| crystal | symmetry | case | functional | result | expt. |
|---|---|---|---|---|---|
| iron nickel boride FeNi3B2 | #42 | +0.75% biaxial strain parallel to (100) | PBE | lattice constant a 4.193 Å; length of lattice vector b 7.179 Å; unit-cell parameter c 7.123 Å; D_calc 7.854 g/cc; ⟨dNN⟩ 2.134 Å; shortest B–X distance (X in the first shell) 2.097 Å | - |
| ZrSnSe4 | - | sheet | PBEsol | lattice constant a 3.708 Å; length of lattice vector b 6.697 Å; ⟨dNN⟩ 2.685 Å; thickness between the outermost atoms 3.199 Å | - |
| r-BN | - | - | rVV10 | lattice constant a 2.516 Å; D_calc 2.268 g/cc; ⟨dNN⟩ 1.453 Å; smallest separation between any boron atom and another atom 1.453 Å | a = 2.504, c = 10.01 Å (r-BN), density = 2.25 g/cm³ (rhombohedral) |
| ordered PbZr0.5Ti0.5O3 | #107 | - | PBE | lattice constant a 5.701 Å; D_calc 7.663 g/cc; ⟨dNN⟩ 2.053 Å | - |
| CoFe intermetallic | #12 | - | PBEsol | lattice constant a 4.848 Å; length of lattice vector b 7.908 Å; unit-cell parameter c 6.813 Å; D_calc 8.756 g/cc; ⟨dNN⟩ 2.398 Å; lattice angle β of the conventional cell 90.15 ° | CoFe (wairauite, Pm-3m): density = 8.23 g/cm³ (calculated from X-ray cell) |
| ordered W0.25Mo0.75STe | #6 | +1.5% biaxial strain parallel to (001) | rev-vdW-DF2 | lattice constant a 5.850 Å; length of lattice vector b 3.395 Å; unit-cell parameter c 13.48 Å; D_calc 6.888 g/cc; ⟨dNN⟩ 2.530 Å; shortest Mo–X distance (X in the first shell) 2.424 Å | - |
| HfWS4 | Cmmm | at 1 GPa | PBE | lattice constant a 8.555 Å; length of lattice vector b 8.445 Å; unit-cell parameter c 3.408 Å; D_calc 6.617 g/cc; ⟨dNN⟩ 2.420 Å; average distance from the W site to its 6 nearest neighbors 2.408 Å | - |
| Ga2PBi | R3m | - | PBE | lattice constant a 4.210 Å; unit-cell parameter c 20.99 Å; D_calc 5.867 g/cc; ⟨dNN⟩ 2.491 Å; shortest Ga–X distance (X in the first shell) 2.377 Å; longest Ga–neighbour distance in the first coordination sphere 2.798 Å | - |
| vanadium niobium tantalum carbide V2NbTa2C5 | #8 | - | PBE | lattice constant a 10.28 Å; length of lattice vector b 3.094 Å; unit-cell parameter c 7.580 Å; D_calc 9.768 g/cc; ⟨dNN⟩ 2.124 Å; lattice angle β of the conventional cell 119.5 ° | - |
| Pt5PdGe2Si | #38 | - | PBEsol | lattice constant a 3.561 Å; length of lattice vector b 11.41 Å; unit-cell parameter c 6.582 Å; D_calc 15.59 g/cc; ⟨dNN⟩ 2.489 Å | - |
| Ge5Si7 | #156 | - | PBE | lattice constant a 3.946 Å; unit-cell parameter c 19.30 Å; D_calc 3.572 g/cc; ⟨dNN⟩ 2.401 Å | - |
| ZrTi3O8 | C222 | +1.5% biaxial strain in the (010) plane | PBE | lattice constant a 5.525 Å; length of lattice vector b 9.827 Å; unit-cell parameter c 5.533 Å; D_calc 4.011 g/cc; ⟨dNN⟩ 1.975 Å; shortest Zr–X distance (X in the first shell) 2.080 Å | - |
| RuWO5 | I4mm | at 6 GPa | PBEsol | lattice constant a 5.185 Å; unit-cell parameter c 8.274 Å; D_calc 5.447 g/cc; ⟨dNN⟩ 1.824 Å; shortest W–X distance (X in the first shell) 1.766 Å; longest W–neighbour distance in the first coordination sphere 1.849 Å | - |
| hafnium zirconium tantalum silicide Hf4ZrTa5Si6 | #143 | +2.4% biaxial strain parallel to (0001) | PBEsol | lattice constant a 7.859 Å; unit-cell parameter c 5.268 Å; D_calc 11.07 g/cc; ⟨dNN⟩ 2.679 Å; shortest Ta–X distance (X in the first shell) 2.628 Å; longest Ta–neighbour distance in the first coordination sphere 2.891 Å | - |
| GaAlNAs | #156 | -3% biaxial strain parallel to (0001) | r²SCAN | lattice constant a 3.475 Å; unit-cell parameter c 6.035 Å; D_calc 4.884 g/cc; ⟨dNN⟩ 2.039 Å; shortest N–X distance (X in the first shell) 1.876 Å; longest N–neighbour distance in the first coordination sphere 1.876 Å | - |
| anti-Ruddlesden-Popper Ba4Sb2O | #139 | +3% uniaxial deformation along [110] | r²SCAN | lattice constant a 5.338 Å; unit-cell parameter c 18.22 Å; D_calc 5.179 g/cc; ⟨dNN⟩ 3.032 Å; shortest O–X distance (X in the first shell) 2.669 Å; longest O–neighbour distance in the first coordination sphere 2.669 Å | unstrained Ba4Sb2O (I4/mmm): a = 5.116, c = 17.946 Å (diffraction) |